DFT results

compound	space group	case	observed	functional	remark	result
MnP-type PtGe	Pnma, No. 62	(010) surface, 7.4-Å-thick slab	-	GGA-PBEsol	-	density of states within about 0.4 eV of the Fermi level 0.463 states/eV per atom
PdAg2ZnAl4	Amm2, No. 38	(010) surface, 4.5-Å-thick slab	-	GGA-PBE	-	work function 4.30 eV
SnSb2Te4	-	2D sheet, +1% in-plane biaxial strain	-	rVV10	-	ionization potential 5.03 eV
alpha-Ti	-	(0001) surface, 11.6-Å-thick slab	-	GGA-PBEsol	-	density of states within about 0.2 eV of the Fermi level 1.441 states/eV per atom
GaAlO3	-	zinc-on-gallium substitution (ZnGa) in a sheet, on 1 of 7 sublattice sites	-	r²SCAN+rVV10	doubtful	work function 8.68 eV
2H-TaS2	P6_3/mmc, No. 194	2D sheet, 3 ML	TaS2 (P63/mmc): work function = 5.6 eV	WC	-	work function 6.04 eV
Li8Na4HgPb3	Pm-3m, No. 221	-	-	r2SCAN meta-GGA	-	energy of formation -0.32 eV per atom
CuAu-ordered GaAlAs2	P-4m2	neutral Al-on-Ga antisite, 32-atom cell, from the pure elements	-	DFT-LDA	doubtful: it includes the strain energy of another functional's geometry	defect formation energy -0.35 eV
MoSTe	Cm, No. 8	2D sheet, 2 ML	-	r²SCAN+rVV10	-	electron affinity 4.09 eV
NaCd	Pmmn, No. 59	(010) surface, 13.1-Å-thick slab	-	GGA-PBEsol	-	work function 2.81 eV
Cd5SSe4	Imm2, No. 44	bromine-on-selenium substitution (BrSe) (site 1 of 2), with 25% bromine	-	r2SCAN meta-GGA	-	lattice constant a 4.380 Å; lattice constant b 21.89 Å; lattice constant c 6.208 Å; mean distance from the doped site to its 4 nearest neighbours 2.897 Å; change in volume per atom 5.846 %
ZnGePAs	R3m, No. 160	(11-20) surface, 5.9-Å-thick slab	-	PBE+D3	-	calculated band gap 0.00 eV
hexagonal Na3P	-	(0001) surface, 8.8-Å-thick slab	-	GGA-PBE	-	surface energy 0.32 J/m²
CdZn3S2Se2	P3m1, No. 156	-	-	MACE-MPA-0+D3(BJ) (machine-learned potential)	-	shear modulus (Hill average) 21.74 GPa; Young's modulus (Hill average) 58.48 GPa; elastic constant C11 92.57 GPa; elastic constant C12 49.56 GPa; elastic constant C13 40.49 GPa; elastic constant C33 120.7 GPa
CdSnAs2	R-3m, No. 166	aluminum-on-tin substitution (AlSn), on 1 of 7 sublattice sites	-	r2SCAN meta-GGA	-	density of states within about 0.4 eV of the Fermi level 0.478 states/eV per atom
RbAgF3	Pm-3m, No. 221	neutral fluorine monovacancy (VF), 35-atom host supercell	-	DFT-LDA	-	density of states within about 0.4 eV of the Fermi level 0.241 states/eV per atom
HfSTe	P3m1	sheet, 5 layers	-	LDA+SOC	doubtful	work function 5.07 eV
Rb2PbCl6	Fm-3m, No. 225	bismuth-on-lead substitution (BiPb), on 1 of 4 sublattice sites	-	PBE0	-	calculated widest gap near the Fermi level 2.987 eV; calculated gap between filled and empty levels 1.399 eV; net spin moment of the cell 1 μB; largest spin moment on one atom 0.143 μB
Co4NiSi10	P-1, No. 2	neutral silicon self-interstitial (Si_i), 30-atom host supercell	-	r2SCAN meta-GGA	-	density of states within about 0.4 eV of the Fermi level 0.195 states/eV per atom
KNa2Cl3	Immm, No. 71	-	-	GGA-PBEsol	-	energy of formation -1.88 eV per atom
NaAgTe	P4/nmm	neutral Te interstitial, 24-atom cell	-	PBEsol+D3(BJ)	-	calculated gap between filled and empty levels 0.115 eV
InGa3As2Sb2	P3m1, No. 156	(11-20) surface, 6.4-Å-thick slab	-	GGA-PBE	-	ionization potential 4.94 eV
ScZnInO4	R3m, No. 160	silicon-on-indium substitution (SiIn), on 1 of 4 sublattice sites	-	GGA-PBEsol	-	lattice constant a 3.369 Å; lattice constant c 26.09 Å; mean distance from the doped site to its 6 nearest neighbours 1.873 Å; change in volume per atom -3.108 %
Ba2SrHfTi2O9	P3m1, No. 156	-	-	GGA-PBE	-	volume 13.4 Å³ per atom